Calculated properties

* Ba4SeTe3 (Pmmm, No. 47): mTASK computed VBM–CBM gap 3.49 eV
* Cu2AlBSe4 (I-4), +1.5% uniaxial strain along [001]: HSE06 computed VBM–CBM gap 2.62 eV
* CaCuAs (P63/mmc): r²SCAN (remark: doubtful: the gap is so narrow that the bands may be crossed or inverted) computed VBM–CBM gap 0.13 eV
* Ba2CdGa2O6 (C2/m, No. 12): PBEsol computed VBM–CBM gap 1.68 eV
* Sc3InN4 (Cmmm), +4.5% biaxial strain in the (001) plane: HSE06 computed VBM–CBM gap 1.62 eV
* InAl4Sb4P (Cm, No. 8): TPSSh computed VBM–CBM gap 1.30 eV
* Fe2Ni2Ga (R-3m, No. 166): LDA computed VBM–CBM gap 0.00 eV
* wurtzite SiGe (P63mc): TASK computed VBM–CBM gap 1.04 eV [expt.: Si0.5Ge0.5 (alloy, amorphous): optical gap = 1.43 eV (film, hydrogenated a-Si,Ge:H, about 50 at.% Ge, magnetron sputtered, Tauc plot)]
* FrOsF6 (R-3m, No. 166), biaxial ε∥ = +2%, (10-10) plane: r²SCANh computed VBM–CBM gap 3.33 eV
* Al6P5As (P3m1, No. 156), external pressure of 0.5 GPa: HSE06 computed VBM–CBM gap 1.97 eV
* AuBC4N4 (P-43m): ωB97X computed VBM–CBM gap 10.19 eV
* HfTa2W3C6 (P4mm, No. 99): HSE06 computed VBM–CBM gap 0.00 eV
* Al4BNAs4 (R3m, No. 160), at the lattice parameters of Al4BNP4: r²SCAN+SOC (remark: doubtful: the gap is so narrow that the bands may be crossed or inverted) computed VBM–CBM gap 0.10 eV
* BiSBr (P3m1, No. 156): HSE06+D3(BJ) computed VBM–CBM gap 2.32 eV [expt.: BiSBr (SbSI type, Pnma): band gap = 1.88 eV]
* LaPdCuGa (R3m, No. 160): SG4 computed VBM–CBM gap 0.00 eV
* AlInS3 (Cc, No. 9): WC computed VBM–CBM gap 2.04 eV
* zinc-blende BeSe (F-43m, No. 216), biaxial ε∥ = -1.5%, (001) plane: HSE06 computed VBM–CBM gap 3.37 eV [expt.: unstrained BeSe (F-43m): band gap = 4.2 eV]
* Ga5PAs4 (I-4m2), -0.8% biaxial strain in the (001) plane: SCAN computed VBM–CBM gap 0.91 eV [expt.: unstrained Ga5PAs4 (alloy, F-43m): band gap = 1.62 eV (300 K)]
* Sb2SiO5 (Cmc21, No. 36): DD-RSH-CAM computed VBM–CBM gap 4.65 eV
* GeBrI (C2/m, No. 12): DD-RSH-CAM computed VBM–CBM gap 3.02 eV
* Ba4CaTe5 (I4/mmm, No. 139), biaxial ε∥ = +2.4%, (110) plane: mBJ computed VBM–CBM gap 2.26 eV
* Y3MoO6 (R-3, No. 148): HISS computed VBM–CBM gap 3.87 eV
* Hf4CuGeN2 (P-6m2, No. 187): LAK computed VBM–CBM gap 0.00 eV
* CaSnS2 (P4/mmm, No. 123), biaxial ε∥ = +1.5%, (001) plane: r²SCAN+rVV10 computed VBM–CBM gap 0.00 eV
* Mg3N2 (P63/mmc), +3% biaxial strain in the (0001) plane, other dimensions held: HSE06 computed VBM–CBM gap 2.27 eV [expt.: unstrained Mg3N2 (Ia-3): band gap = 2.8 eV]
* HfSiC2 (Pmn21, No. 31): LDA computed VBM–CBM gap 0.00 eV
* TiRu3O8 (Immm, No. 71): HSE06 computed VBM–CBM gap 0.00 eV
* WNbC2 (Amm2, No. 38), at the lattice parameters of WMoC2: MS-PBEl computed VBM–CBM gap 0.00 eV
* Ru2W3C2N3 (P-6m2, No. 187): HSE06 computed VBM–CBM gap 0.00 eV
* Rb2NaAuO (P4/mmm, No. 123), at the lattice parameters of K2NaAuO: HSE06 computed VBM–CBM gap 1.44 eV
* WPt (Pmma, No. 51), at the lattice parameters of TaPt: HISS+SOC computed VBM–CBM gap 0.00 eV
* post-perovskite CaSnO3: EV93 computed VBM–CBM gap 3.18 eV [expt.: CaSnO3 (orthorhombic perovskite, Pnma): band gap = 4.4 eV]